Simulation summary

tetragonal AgTi$_2$Zn (110) surface (P4/mmm, no. 123), d$_{slab}$ = 8.0 Å by GGA-PBEsol => computed electronic band gap 0.0 eV
monoclinic Hg$_3$SeTe$_4$Zn$_2$ (010) surface (Cm, no. 8), d$_{slab}$ = 6.7 Å by DFT-LDA => computed electronic band gap 1.0 eV
rhombohedral Al$_4$P$_3$Sb (R3m, no. 160) by r2SCANh => computed electronic band gap 0.9 eV
β-SnTe (001) surface, d$_{slab}$ = 12.6 Å by WC (remark: doubtful: the k-points may have missed a band edge, or a crossing of bands) => computed electronic band gap 0.6 eV; vs measured: bulk SnTe (Fm-3m): band gap 0.2 eV
rhombohedral Sb$_2$Te$_3$ (R-3m, no. 166), nanosheet, 3-layer stack by DFT-LDA => computed electronic band gap 0.3 eV; vs measured: bulk Sb2Te3 (R-3m): band gap 0.3 eV (300 K)
NiAs-type MgTe (10-10) surface (P6$_3$/mmc, no. 194), d$_{slab}$ = 18.3 Å by MS2 => computed electronic band gap 1.4 eV; vs measured: bulk MgTe (phase not stated): band gap 3.6 eV
rhombohedral AlGa$_2$O$_6$Sc (R3, no. 146) by GW (G₀W₀@PBEsol) => computed electronic band gap 5.9 eV
triclinic C$_2$Li$_2$MgO$_6$ (P-1, no. 2) by HSE06@PBE => computed electronic band gap 6.6 eV
zinc blende GeSi by PBE0 => computed electronic band gap 1.8 eV; vs measured: Si0.5Ge0.5 (alloy, amorphous): optical gap 1.43 eV (film, hydrogenated a-Si,Ge:H, about 50 at.% Ge, magnetron sputtered, Tauc plot)
monoclinic GaAlO3 (C2/m) by HSE06@PBE => computed electronic band gap 5.2 eV; vs measured: GaAlO3 (alloy, R-3c): band gap 6.45 eV (film, XPS energy-loss onset)
tetragonal NbO$_4$V (100) surface (I-4m2, no. 119), d$_{slab}$ = 3.9 Å by r2SCAN meta-GGA => computed electronic band gap 0.5 eV
In2GaP2As (Imm2), (010) surface, 6.1 Å film by HSE06@PBE => computed electronic band gap 0.9 eV
Sb, (10-11) surface slab, ≈11 Å thick, Sb → Ge substitution at the outermost Sb sites by GGA-PBEsol => computed electronic band gap 0.0 eV
monoclinic Bi$_3$SbSeTe$_5$ (Cm, no. 8), nanosheet, 2-layer stack by HSEsol => computed electronic band gap 0.9 eV
trigonal AsGa$_2$P (11-20) surface (P3m1, no. 156), d$_{slab}$ = 5.9 Å by HSE06@PBE => computed electronic band gap 1.5 eV; vs measured: bulk GaP0.5As0.5 (alloy, F-43m): band gap 2.05 eV
orthorhombic O$_5$Ta$_2$ (010) surface (Pmmn, no. 59), d$_{slab}$ = 13.0 Å by GGA-PBEsol => computed electronic band gap 1.0 eV; vs measured: bulk O5Ta2 (phase not stated): band gap 4.0 eV (approximate)
hexagonal FH$_4$N (P6$_3$mc, no. 186) by GGA-PBEsol => computed electronic band gap 9.0 eV
Heusler MnNi$_2$Sb (110) surface, d$_{slab}$ = 6.3 Å by GGA-PBE => computed electronic band gap 0.0 eV
chalcopyrite As$_2$CdGe by HSE06+D3(BJ) => computed electronic band gap 0.5 eV; vs measured: band gap 0.57 eV
CdI2-type Br$_2$Mg by PBE0@PBE => computed electronic band gap 6.3 eV; vs measured: band gap 8.2 eV
skippenite (Bi2Se2Te) (R-3m), sheet, 1 layer by DFT-LDA => computed electronic band gap 1.1 eV; vs measured: bulk Bi2Se2Te (alloy, R-3m): band gap 0.25 eV (ARPES at 10-80 K)
orthorhombic AlNaO$_2$ (010) surface (Pna2$_1$, no. 33), d$_{slab}$ = 3.5 Å by HSE06@PBE => computed electronic band gap 4.2 eV
fluorite-type CoSi2 (Fm-3m), (111) surface, 6.2 Å film by GGA-PBE => computed electronic band gap 0.0 eV
corundum-type In$_2$O$_3$ (R-3c, no. 167) by HSE06@PBE => computed electronic band gap 2.4 eV; vs measured: optical gap 3.08 eV (rhombohedral (corundum-type), from the matched diffraction card and hexagonal indexing, powder, UV-visible absorption)